First-principles data

8H-CSi, (112̄1) face
functional: r²SCAN+rVV10
remark: may be polar
γ_surf: 3.62 J/m^2
observed: CSi (hexagonal, P63mc): mean surface energy 3 J/m²

TeZn (space group F4̄3m), (110) face, against: water
functional: band alignment in G0W0 (on r²SCAN's bands)
G₀W₀ ionisation potential (IP): 6.19 eV
E_vac − E_CBM (G_0W_0): 3.54 eV
G₀W₀ band-edge margin for HER at pH 7: 0.48 eV
O₂/H₂O redox energy at pH 7 relative to the G0W0 quasiparticle VBM: 0.93 eV
min(HER margin, OER margin) at pH = 7 (G0W0, lowest-energy facet): 0.48 eV
observed: ionisation energy 5.76 eV ((110) face); TeZn (F-43m): electron affinity 3.5 eV (300 K)

La2AlTe (space group Cmcm)
functional: r2SCAN
V/N: 32.5 Å³/atom

MnGa7Si8O28 (space group P1)
functional: r2SCAN
remark: the magnetic order is undecided
magnetic moment per atom: 0.09 μB/atom

CSi₂ThW₂ (space group P4/mmm), (102) face
functional: r2SCAN
γ_surf: 2.02 J/m^2

AsRb₃ (space group P6₃/mmc)
functional: r2SCAN
K0: 12 GPa

Ga₂Mg₂N₄Sr (space group Cm)
functional: HSE06
formation energy: -0.69 eV atom⁻¹

Rb2AgVSe4 (space group Fddd)
functional: DD-RSH-CAM with spin-orbit coupling
calculated VBM–CBM gap: 2.68 eV

orthorhombic BFe₃ (space group Pnma), (011) face
functional: r2SCAN
ΔE_ads of undissociated N₂ at the r²SCAN level: -0.93 eV

AlIn₁₁S₃₆Y₁₂ (space group Pm)
functional: HSE06+D3
formation energy: -1.50 eV atom⁻¹

NiO₄U (space group Imma)
functional: r²SCAN+U+rVV10, without spin-orbit coupling, at 300 K
electron DOS mass: 8.43 mₑ
m*_DOS,h: 3.59 mₑ

skutterudite CoP₃
functional: r²SCANh
magnetic moment per atom: 0.00 μB/atom

olivine-type CaMnO₄Si
functional: HSE06
formation energy: -2.81 eV atom⁻¹

Hf₂Sb₃Te (space group Pnnm), (011) face
functional: r²SCAN+rVV10
γ_surf: 0.82 J/m^2

Mg5Hf3 (space group P-6m2), (0001) surface
functional: r²SCAN+rVV10
γ_surf: 0.85 J/m^2

CaGe3O4 (space group P-62c)
functional: DD-r²SCANH with spin-orbit coupling
DD-r2SCANH minimum direct gap minus fundamental gap: 0.00 eV

wurtz-stannite Cu₂MgS₄Si
functional: r2SCAN
CBM effective mass: 0.56 mₑ

Mg₄NiRh (space group P6₂22), (112̄2) face, without spin polarization
functional: r²SCAN+rVV10
work function: 3.85 eV

ErPPt (space group P6̄m2)
functional: r2SCAN
remark: 4f moments left out
magnetic moment per atom: 0.00 μB/atom

Lu₄O₁₂Zr₃ (space group P1̄)
functional: HSE06
calculated VBM–CBM gap: 5.89 eV

tetragonal Ta (space group P4₂/mnm), (210) face
functional: PBEsol
γ_surf: 2.88 J/m^2
observed: Ta (Im-3m): mean surface energy 2.5 J/m² (solid at melting point)

AlCaF₆Li (space group P3̄1c)
functional: r2SCAN
electronic part of the relative permittivity at the r²SCAN level: 1.99

BiNb3O9 (space group P21), no spin
functional: r²SCANh
calculated minimum direct energy gap: 3.79 eV
D_calc: 6.20 g/cc

CdCl₃K (space group Pnma), (102) face
functional: r²SCAN+rVV10
γ_surf: 0.29 J/m^2